First-principles data

Compound, Symmetry, Case, measured, Method, Remark, Result
cobalt nickel silicide (CoNiSi4), P4/mmm, "+2% biaxial strain in the (001) plane, other dimensions held", -, GFN1-xTB (tight binding), -, lowest optical phonon at the zone centre (negative if imaginary) -61.63 cm⁻¹
zirconium ruthenium phosphide (ZrRuP), Pnma, -, -, r2SCAN, -, longest distance from P to its first shell of neighbours 2.764 Å
KFe2Al9, P6/mmm, -, -, PBE, -, largest spin moment on one atom 0.000 μB
lead hafnium titanium oxide (Pb2HfTiO6), Imm2, -, -, PBEsol, without LO-TO splitting, highest zone-center phonon frequency 810 cm-1
intermetallic TiCo2Al, P4/mmm, -2.4% uniaxial strain along [001], -, PBEsol, -, lowest optical phonon at the zone centre (negative if imaginary) 203.7 cm⁻¹
rock-salt LiCl, Fm-3m, +3% biaxial strain in the (111) plane, "LiCl (Fm-3m): highest zone-centre phonon 201 cm⁻¹ (film, far-infrared transmission)", PBEsol, without LO-TO splitting, highest zone-center phonon frequency 180 cm-1
bismuth bromide (BiBr), C2/m, on the lattice of BiI, -, r2SCAN+D3(BJ), -, mean distance to the nearest neighbour 2.968 Å; mean distance from the Br site to its 2 nearest neighbours 2.948 Å
NaBa4CrO6, Cmcm, -, -, r2SCAN, -, net magnetic moment 0.25 μB/atom
NaMgSb, P4/nmm, -, -, GW (G0W0@PBE), -, calculated band gap 1.71 eV
SnGa4Te7, P-3m1, on the lattice of GeGa4Te7, -, PBE+D3(BJ), -, calculated band gap 0.00 eV
NbN, Fm-3m, at 4.5 GPa, -, PBEsol, -, density of states within about 0.2 eV of the Fermi level 0.464 states/eV per atom
SnO2, P3221, -, SnO2 (phase not stated): density 6950 kg/m³ (tetragonal), PBE, -, density 4.550 g/cm³; mean distance to the nearest neighbour 1.971 Å; lattice constant a 5.464 Å; lattice constant c 6.382 Å; shortest distance from Sn to another atom 1.971 Å
CdSnO2, -, sheet, -, HSE06@PBE, -, electron affinity 3.18 eV
SnSi5C6, P3m1, -, -, PBEsol, -, hole mass (harmonic mean over directions) 0.608 m_e
2H-CuInO2, -, -, -, PBE, -, shear modulus (Hill average) 36.23 GPa; Young's modulus (Hill average) 98.75 GPa; elastic constant C11 162.9 GPa; elastic constant C12 68.31 GPa; elastic constant C13 93.12 GPa
Fe4STe3, P4mm, -, -, PBE+D3(BJ), -, density 6.831 g/cm³; mean distance to the nearest neighbour 2.395 Å; lattice constant a 3.615 Å; lattice constant c 11.87 Å; shortest distance from Fe to another atom 2.147 Å
intermetallic AuCu2, Fd-3m, -, -, PET-OMat-S (machine-learned potential), without LO-TO splitting, highest zone-center phonon frequency 327 cm-1
hafnium platinum silicide (HfPtSi), F-43m, "+2% biaxial strain in the (110) plane, other dimensions held", -, MS2, -, calculated band gap 1.13 eV
lithium vanadium niobium oxide (Li2VNbO6), Fm-3m, -, -, vdW-DF, -, calculated smallest direct gap 0.617 eV
Cd6S3SeTe2, P3m1, -, -, PET-OMat-S (machine-learned potential), -, elastic constant C44 9.13 GPa
niobium bismuth oxide (NbBi2O6), Pbca, -, "volume 13.63 Å³/atom (295 K, diffraction)", CHGNet 0.3.0 (machine-learned potential), -, volume 14.5 Å³/atom
ilmenite CdSnO3, R-3, -0.5% biaxial strain in the (0001) plane, "unstrained CdSnO3 (ilmenite, R-3): band gap 3.07 eV", HSE06@PBE, -, calculated band gap 2.73 eV
ordered GaSe0.25S0.75, P3m1, +1.5% biaxial strain in the (0001) plane, -, PET-OMat-S+D3(BJ) (machine-learned potential), -, "energy relative to the unstrained cell 4.090 meV/atom; mean in-plane stress, positive in tension 1.873 GPa"
SiO2, Pna21, -, "SiO2 (amorphous): electron mass 0.5 m_e (film, tunnelling effective mass, thermally grown thin oxide, Fowler-Nordheim tunnelling)", PBE+D3(BJ), -, mean electron effective mass 0.55 m_e
rubidium calcium fluoride (RbCaF3), Pm-3m, -, -, PBEsol, -, lowest optical phonon at the zone centre (negative if imaginary) 52.69 cm⁻¹
rhombohedral Bi2Se3, R-3m, -, volume 28.38 Å³/atom (diffraction), PBE+D3(BJ), -, volume 28.2 Å³/atom
ordered MnCd0.5Zn0.5, P4/mmm, -, -, PBE, -, net magnetic moment 1.61 μB/atom
potassium silver bismuth antimonide (K2AgBiSb2), P-4m2, -, -, PET-MAD-S 1.6 (machine-learned potential), doubtful: it relaxed to a cell whose proportions differ from the given one's by over 8%, volume 34.9 Å³/atom
strontium zirconium niobium oxide (Sr2ZrNbO6), P4/mmm, -, -, PBEsol, -, density of states within about 0.2 eV of the Fermi level 0.206 states/eV per atom
molybdenum ruthenium nickel silicide (Mo3RuNi2Si3), P3m1, +0.5% biaxial strain in the (0001) plane, -, PBE, -, lattice constant a 3.975 Å; lattice constant c 10.06 Å; density 7.123 g/cm³; mean distance to the nearest neighbour 2.408 Å; shortest distance from Ru to its first shell of neighbours 2.438 Å; longest distance from Ru to its first shell of neighbours 2.563 Å
Heusler MnCo2Si, Fm-3m, -, -, LDA, -, density of states within about 0.2 eV of the Fermi level 0.423 states/eV per atom; mean Fermi velocity 3.922 10⁵ m/s; spin polarisation near the Fermi level 40.82 %; shear modulus (Hill average) 119.4 GPa; Young's modulus (Hill average) 310.9 GPa; elastic constant C11 362.1 GPa
lithium hafnium oxide (Li8HfO6), R-3, -, -, PBE, without LO-TO splitting, highest zone-center phonon frequency 663 cm-1